Within LDA, CaMg5As4 in P-3m1, #164 is found to have a hole eff. mass (directional harmonic avg.) of 0.206 m_e.
MnPtNiGa in F-43m (at 8 GPa) was studied in r2SCAN, where its calculated bandgap equals 0.00 eV.
Within PET-OMat-S (machine-learned potential), BeNi2Si in P4/mmm, #123 is found to have an incompressibility of 186 GPa.
TiMoMgC in P63mc, #186 was studied in PBEsol, where its elastic stiffness constant C33 equals 209.4 GPa, its elastic stiffness constant C44 equals 64.18 GPa, its Poisson's ratio (Hill) equals 0.234, its longitudinal sound velocity vl (polycrystalline) equals 6.718 km s⁻¹, its transverse acoustic velocity vT in polycrystalline form equals 3.961 km s⁻¹ and its Debye temperature from elastic constants equals 536.1 K.
Hf4MoC2N3 in I4mm, #107 was studied in PBEsol, where its N(E) within ~0.2 eV of EF equals 0.370 states/eV per atom.
Within mTASK, Mg4ZnTe5 in R3m is found to have a hole eff. mass (directional harmonic avg.) of 0.491 m_e.
Within SevenNet-l3i5 (machine-learned potential), Zr2GaB in R-3m, #166 (remark: without LO-TO splitting) is found to have a highest phonon wavenumber at q = 0 (without LO–TO splitting) of 481 cm^-1.
Zr2Mo2CrC5 in R3m, #160 (+2% axial strain in the [0001] direction) was studied in r2SCAN, where its a-axis length equals 3.152 angstrom, its unit cell dimension c equals 38.86 angstrom, its mass density equals 7.248 g/cc, its mean nearest-neighbour distance equals 2.207 angstrom, its distance from carbon to the closest atom in its first coordination shell equals 2.150 angstrom and its maximum distance from C to its first-shell neighbors equals 2.319 angstrom.
Li2InBiCl6 in R-3, #148 was studied in HSE06, where its mass density equals 3.104 g/cc, its mean nearest-neighbour distance equals 2.637 angstrom, its a-axis length equals 6.655 angstrom, its unit cell dimension c equals 23.03 angstrom and its mean distance d_avg of the 6 nearest atoms from the Li site equals 2.617 angstrom.
Sr2Zr2N5 in P4/mmm was studied in LDA, where its N(E) within ~0.2 eV of EF equals 0.532 states/eV per atom, its Hill shear modulus equals 37.77 GPa, its Hill-averaged Young's modulus equals 103.1 GPa, its elastic stiffness constant C11 equals 191.1 GPa, its elastic stiffness constant C12 equals 112.5 GPa and its elastic stiffness constant C13 equals 96.95 GPa.
Within EAM (force field), ZrMo7 in P4/mmm, #123 (remark: without LO-TO splitting) is found to have a highest phonon wavenumber at q = 0 (without LO–TO splitting) of 285 cm^-1.
Ir2GaB2 in I4/mmm, #139 was studied in r2SCAN, where its formation energy per atom equals -0.31 eV per atom.
C8H6F4 in P-1, #2 was studied in LDA (remark: doubtful: it includes the strain energy of another functional's geometry), where its formation energy per atom equals -0.57 eV per atom.
Na8Ba2Bi3Sb in Pm was studied in PET-MAD-S 1.6 (machine-learned potential), where its frequency of the lowest Γ-point optical mode (negative values denote imaginary frequencies) equals 31.43 cm^-1.
LaAgZn2 in Fm-3m, #225 was studied in vdW-DF-cx, where its calculated bandgap equals 0.00 eV.
Within vdW-DF-cx, Y2TiNiSi2 in P-4m2, #115 is found to have a magnetization M of 0.16 μ_B/atom.
C18H10Cl2O2S2 in P-1, #2 (-0.75% axial strain in the [100] direction) was studied in rVV10, where its calculated minimum vertical band gap equals 1.213 eV. Experimentally, unstrained C18H10Cl2O2S2 (P-1) has an optical gap of 2.08 eV (295 K, optical spectroscopy).
silver thioarsenate (Ag3AsS4) in Pmn21, #31 (+2% (100) biaxial strain, out-of-plane dimension fixed) was studied in HSE06, where its mean nearest-neighbour distance equals 2.341 angstrom, its distance from silver to the closest atom in its first coordination shell equals 2.585 angstrom and its maximum distance from Ag to its first-shell neighbors equals 2.647 angstrom.
Nb2Sn in P63/mmc, #194 was studied in AM05, where its N(E) within ~0.2 eV of EF equals 0.973 states/eV per atom.
Within r2SCAN+D3(BJ), C6H8Br4Hg2N2 in P-1, #2 is found to have a conduction-band effective mass of 1.40 m_e.
dicobalt germanide (Co2Ge) in Pnma, #62 (ferromagnetically ordered) was studied in PBEsol, where its magnetization M equals 0.25 μ_B/atom.
La3LuCo4Sn2 in Amm2, #38 was studied in r2SCAN (remark: doubtful: it relaxed to a cell whose proportions differ from the given one's by over 8%), where its mean atomic volume equals 22.3 Å³ per atom.
NbFe2Au8 in C2/m, #12 was studied in PET-OMat-S (machine-learned potential), where its formation energy per atom equals 0.04 eV per atom.
Cu4O3 in I41/amd (-2.4% biaxial strain in the (110) plane) was studied in CHGNet 0.3.0 (machine-learned potential), where its mean atomic volume equals 12.2 Å³ per atom. Experiment gives unstrained Cu4O3 (I41/amd) a volume of 12.09 Å³/atom (diffraction).